compound	space group	system	observed	theory	remark	result
WZnAl$_2$	I-4m2	external pressure of 15 GPa	-	HISS	without LO-TO splitting	maximum zone-center phonon frequency (no LO-TO splitting) 417 1/cm
ZrSn$_2$GeO$_8$	I-4	-	-	DFT (PBEsol)	-	average electron effective mass 0.28 m_0
ScWN$_3$	R3c	-	-	r2SCAN meta-GGA	doubtful	reciprocal of the direction-averaged inverse hole effective mass 1.429 m_0
BaPH	R3m	-	-	HSE06 hybrid DFT	-	calculated direct gap E$_g$,dir 1.994 eV
AgIn$_2$AlF$_6$	Fm-3m	-	-	DFT-LDA	doubtful	reciprocal of the direction-averaged inverse hole effective mass 5.001 m_0
SnSi3	P3m1	-	-	HISS+SOC	-	cell volume per atom 23.1 Å^3/atom
Hg$_3$Al$_3$S$_3$IBr$_2$	P31m	-	-	PET-OMat-S+D3(BJ) (machine-learned potential)	-	Voigt–Reuss–Hill shear modulus 11.09 GPa; polycrystalline Young's modulus (Hill) 28.02 GPa; largest normal-mode wavenumber at the simulation cell's Brillouin-zone center 498.4 1/cm; ν$_H$ 0.264
zinc monoselenide (ZnSe)	-	-	band gap = 2.6 eV (300 K)	AM05	-	calculated E$_g$ 1.30 eV
MgScRh	I4mm	-	-	DFT-LDA	-	ΔE$_f$ -0.59 eV atom⁻¹
TiAgCo$_4$	F-43m	-	-	DFT-LDA	doubtful: it includes the strain energy of another functional's geometry	ΔE$_f$ -0.04 eV atom⁻¹
CdIn2SiAs2P2	Fmm2	-	-	r2SCAN meta-GGA	-	calculated E$_g$ 1.14 eV
VF2Cl2	P2/c	at 3 GPa	-	LDA+U	-	total magnetic moment per atom 0.20 Bohr magnetons per atom
Ga$_3$PAs$_2$	P6$_3$mc	-	-	PET-MAD-S 1.6 (machine-learned potential)	-	cell volume per atom 21.9 Å^3/atom
NbRuC	P3m1	-	-	DFT-LDA	-	cell volume per atom 12.4 Å^3/atom
AcInSe2	P21/m	-	-	DFT (PBEsol)	-	ΔE$_f$ -1.38 eV atom⁻¹
RuCo$_2$NiSi$_8$	P4/mmm	+2% biaxial strain parallel to (001)	-	GFN1-xTB (tight binding)	-	cell volume per atom 14.7 Å^3/atom
ordered SnPbS$_{0.5}$SeTe$_{0.5}$	Pmm2	-	-	HSE06 hybrid DFT	-	cell volume per atom 29.9 Å^3/atom
HgZn4Se3Te2	Imm2	-	-	DFT (PBEsol)	-	cell volume per atom 25.7 Å^3/atom
KYSeS	C2/m	-	-	TM	-	cell volume per atom 27.2 Å^3/atom
Ru$_2$CoAl$_4$	R-3m	+2% uniaxial deformation along [11-20], cell otherwise fixed	-	PET-OMat-S (machine-learned potential)	-	strain energy per atom 4.500 meV per atom; tension-positive uniaxial stress 4.884 GPa
H$_4$SnP$_2$F$_2$	C2/m	-	-	DD-PBE0	-	calculated direct gap E$_g$,dir 3.052 eV
CaZnO$_2$	P-4m2	-	-	PBEsol0+SOC	-	calculated direct gap E$_g$,dir 4.105 eV
KGaSe$_2$	I-42d	-	-	r2SCAN meta-GGA	-	reciprocal of the direction-averaged inverse hole effective mass 0.617 m_0
Mg2HgZn2Se5	I-4m2	at 1 GPa	-	r2SCAN meta-GGA	-	lowest optical-branch frequency at the BZ center (negative for an imaginary mode) 24.37 1/cm; average high-frequency dielectric constant 6.039; polarization-averaged long-wavelength refractive index 2.457
KAgSe	P4/nmm	-	-	PET-OMAD-S (machine-learned potential)	without LO-TO splitting	maximum zone-center phonon frequency (no LO-TO splitting) 146 1/cm
AgLiCdSiS$_4$	I-4	-	-	Hartree-Fock	-	second-order elastic constant C$_{33}$ 54.79 GPa; second-order elastic constant C$_{44}$ 23.68 GPa; ν$_H$ 0.295; longitudinal sound speed in the polycrystalline material 4.621 km s⁻¹; isotropic aggregate V$_S$ 2.493 km s⁻¹; θ$_D$ from the mean sound velocity 289.0 K
Y2Sb	P4/nmm	-	-	HISS	-	bulk modulus K 66 GPa
SrAu$_2$GeSn	Imm2	-	-	r2SCAN meta-GGA	-	ΔE$_f$ -0.52 eV atom⁻¹
dimagnesium silicide (Mg$_2$Si)	Fm-3m	-3.6% strain applied along the [001] axis	unstrained Mg2Si (Fm-3m): volume = 21.22 Å³/atom (diffraction)	PBEsol+D3(BJ)	-	cell volume per atom 19.9 Å^3/atom
V$_2$IrC	R3m	-	-	DFT (PBEsol)	-	bulk modulus K 296 GPa
Rb$_3$Cr$_3$Te$_5$S	Cm	-	-	PET-OMat-S (machine-learned potential)	-	cell volume per atom 29.8 Å^3/atom
CaMg$_2$PAs	P3m1	-	-	HSE06 hybrid DFT	-	ΔE$_f$ -1.07 eV atom⁻¹